According to vdW-DF3-opt1, Sr2AuAs (R-3m) has a volume of 31 Å³/atom.
According to PBEsol+D3(BJ), Na2ZnSnS4 (I-42m) has a volume of 24 Å³/atom.
According to MS-PBEl, C54-TiSi2 (-2.4% biaxial strain in the (001) plane) has a volume of 14 Å³/atom. As measured, unstrained TiSi2 (Fddd) has a volume of 14.14 Å³/atom (diffraction).
At the DFT-r2SCAN level, Cu2InFeSe4 (I-42m) shows a volume of 23 Å³/atom.
At the HISS level, ordered YHf0.75Zr0.25Sb (C2/m) shows a volume of 25 Å³/atom.
According to MACE-MPA-0 (machine-learned potential), cubic CaZrF6 (Fm-3m) (+0.8% biaxial strain in the (001) plane) has a volume of 20 Å³/atom.
At the MS-PBEl level, B2 CoGa shows a volume of 11 Å³/atom. Measurements on it find a volume of 11.92 Å³/atom (diffraction).
At the rVV10 level, litharge (PbO) (+1.6% uniaxial strain along [100]) shows a volume of 21 Å³/atom. Experiment gives unstrained PbO (P4/nmm) a volume of 19.88 Å³/atom (300 K, diffraction).
According to AM05, ordered Mg0.2Hg0.8Se0.6Te0.4 (R3m) has a volume of 31 Å³/atom.
According to DFT-r2SCAN, ZrAl2Ga (I4/mmm) has a volume of 17 Å³/atom.
According to WC, AgGaSSe (I212121) has a volume of 23 Å³/atom.
According to DFT-r2SCAN, Ba2ZnF6 (P-3m1) has a volume of 14 Å³/atom.
According to optPBE-vdW, L10 NiFe (+1.5% uniaxial strain along [100]) has a volume of 11 Å³/atom. In experiments on unstrained NiFe (P4/mmm), the volume is 11.49 Å³/atom (diffraction).
At the DFT-HSE06 level, HgTlInSnBr4 (Cm) shows a volume of 35 Å³/atom.
According to DFT-PBEsol, MgScInAl (Pmmm) has a volume of 20 Å³/atom.
According to HISS, InGa3N2As2 (P3m1) has a volume of 17 Å³/atom.
At the DFT (LDA) level, rutile GeO2 (P42/mnm) (-2% uniaxial strain along [110]) shows a volume of 9 Å³/atom. In the lab, unstrained GeO2 (P42/mnm) shows a volume of 9.23 Å³/atom (diffraction).
At the DFT-HSE06 level, GeS2 (P3121) (+1.5% biaxial strain in the (0001) plane) shows a volume of 24 Å³/atom. Experiment gives unstrained GeS2 (I-42d) a volume of 22.88 Å³/atom (diffraction).
According to DFT-r2SCAN, RhCu4Al5 (P4/mmm) has a volume of 13 Å³/atom.
At the HISS+SOC level, Heusler HfPd2Sn (Fm-3m) shows a volume of 17 Å³/atom.
At the optPBE-vdW level, Mg2NiAu (Fm-3m) shows a volume of 16 Å³/atom.
According to vdW-DF-cx, CsAu (Fm-3m) has a volume of 44 Å³/atom. Experiment gives CsAu (Pm-3m) a volume of 38.60 Å³/atom (293 K, diffraction).
According to revTPSS, Al2BAs2Sb (Imm2) has a volume of 21 Å³/atom.
At the DFT-HSE06 level, Pd7Li (Fm-3m) shows a volume of 15 Å³/atom.